## LaGd5IrSe2 (Amm2)
HSE06 results
near-Fermi-level density of states (DOS, window half-width ≈ 0.2 eV): 0.686 states/eV per atom
spin polarisation near the Fermi level: -11.85 %
max. atomic spin moment m_s: 7.364 μB

## Fe₆AlGe (P4/mmm)
HSE06 results
mean atomic volume: 12.8 Å³ per atom

## Nb7Mo (P4/mmm)
PBEsol+DMFT results
largest long-lived d-shell local moment in the paramagnetic state: 0.139 μB
maximum short-time (τ = 0) d-shell moment: 1.749 μB
ratio of the quasiparticle effective mass to the band mass: 1.115

## RhPt₇ (Fm3̄m)
GAM results
near-Fermi-level density of states (DOS, window half-width ≈ 0.2 eV): 2.169 states/eV per atom

## Ca₂CN₂H₂ (P3̄m1), at the lattice parameters of Sr₂CN₂H₂
PBEsol results
calculated E_g: 2.78 eV

## Au4In3Sn3Sb2 (R3m), -0.5% biaxial strain in the (0001) plane
r2SCAN results
a: 4.629 Å
unit-cell edge length c: 48.54 Å
mass density: 9.577 g/cm3
mean NN distance: 2.864 Å
minimum first-shell distance around In: 2.827 Å
maximum first-shell In–neighbour separation r_max: 3.445 Å

## CO2 (P42/mnm), at 2 GPa
LDA results
remark: without LO-TO splitting
highest optical phonon frequency at Γ: 2393 cm^-1
measured: CO2 (alpha-CO2 (cubic), Pa-3): highest zone-centre phonon = 2344 cm⁻¹ (film, 65 K, infrared transmission spectroscopy)

## BaNiPb₂ (Cmcm), +1% [100] uniaxial strain
PBEsol results
near-Fermi-level density of states (DOS, window half-width ≈ 0.2 eV): 0.684 states/eV per atom
E(ε) − E(0): 0.470 meV/atom
uniaxial tensile stress (negative in compression): 0.536 GPa

## Sr₈TiRuO₁₂ (R3̄)
HSE06 results
net magnetization: 0.09 Bohr magnetons per atom

## LaAlSiO5 (C2/c)
r2SCAN results
remark: doubtful
effective mass of electrons: 7.74 m_0

## Ba₃Mn₂FeO₉ (P3m1), (0001) plane strained biaxially by -0.75%
r2SCAN results
a: 5.522 Å
unit-cell edge length c: 6.850 Å
mass density: 6.626 g/cm3
mean NN distance: 2.056 Å
minimum first-shell distance around Fe: 1.904 Å
maximum first-shell Fe–neighbour separation r_max: 2.089 Å

## AgAu₂Sn₄ (R3̄m)
HSE12s results
remark: doubtful
near-Fermi-level density of states (DOS, window half-width ≈ 0.2 eV): 0.366 states/eV per atom

## AuGe₄ (Ccce)
MACE-MPA-0 (machine-learned potential) results
mean atomic volume: 19.7 Å³ per atom

## Sb₄N₆O (Pnnm)
PBEsol results
elastic-constant Debye temperature T_D: 265.8 K

## Ti₂Al₇ (Fmmm)
r2SCAN+rVV10 results
near-Fermi-level density of states (DOS, window half-width ≈ 0.2 eV): 0.487 states/eV per atom

## C10H12N2Se4 (P-1)
DD-r2SCANH results
calculated min. direct gap: 4.447 eV

## Sr2NiTaO6 (Fm-3m)
r2SCAN results
mass density: 7.037 g/cm3
mean NN distance: 2.116 Å
a: 7.842 Å
average nearest-neighbor distance at the 6-coordinate Ni site: 1.948 Å

## Ba₃ZnP₂O (P4/mmm)
MACE-MPA-0 (machine-learned potential) results
mean atomic volume: 31.1 Å³ per atom

## Au₈AgSn₂ (C2/m), -1% [100] uniaxial strain
r2SCAN results
calculated E_g: 0.00 eV

## Cd₃Hg₂S₃Te₂ (I4̄m2), +1.2% [001] uniaxial strain
Stillinger-Weber (force field) results
E(ε) − E(0): 0.629 meV/atom
uniaxial tensile stress (negative in compression): 0.592 GPa

## Y₃PdZn₂ (P4/mmm), +2.4% [001] uniaxial strain
r2SCAN results
mean atomic volume: 22.4 Å³ per atom

## Ga₂AlN₂As (P3m1)
HSE06 results
remark: doubtful: it includes the strain energy of another functional's geometry
ΔH_f: -0.40 eV/atom

## Cd₃SnHgSe₅ (R3m)
r2SCAN results
near-Fermi-level density of states (DOS, window half-width ≈ 0.2 eV): 0.155 states/eV per atom

## Cd₃Mg₂Te₅ (R3m), +2.4% (0001) biaxial strain, out-of-plane dimension fixed
r2SCAN results
calculated min. direct gap: 1.462 eV
measured: Cd0.6Mg0.4Te (alloy, F-43m): band gap = 2.35 eV (film, 5 K)

## Pt3AlNi4 (Pmm2)
PBEsol results
remark: without LO-TO splitting
highest optical phonon frequency at Γ: 305 cm^-1

## TaNbNi₄ (P3̄m1)
PBEsol results
ΔH_f: -0.25 eV/atom

## ZrSn₂Se₆ (P3̄m1)
HSE06+D3(BJ) results
calculated min. direct gap: 1.606 eV

## Ti2GaAl3 (R-3m)
PBEsol results
remark: without LO-TO splitting
highest optical phonon frequency at Γ: 541 cm^-1

## CH₇Al₃O (P1̄), at the lattice parameters of CH₇Ga₃O
MGGAC results
calculated min. direct gap: 2.837 eV

## Li₂SrGeSe₄ (I4̄2m), external pressure of 2 GPa
PBEsol results
effective mass of electrons: 0.35 m_0

## NbPt (P2/m), under +1.12% shear between [001] and [010]
r2SCAN results
mean NN distance: 2.795 Å
minimum first-shell distance around Nb: 2.794 Å
maximum first-shell Nb–neighbour separation r_max: 2.997 Å

## VW (Cmmm)
HSE06 results
near-Fermi-level density of states (DOS, window half-width ≈ 0.2 eV): 0.682 states/eV per atom
average v_F: 6.219 10⁵ m/s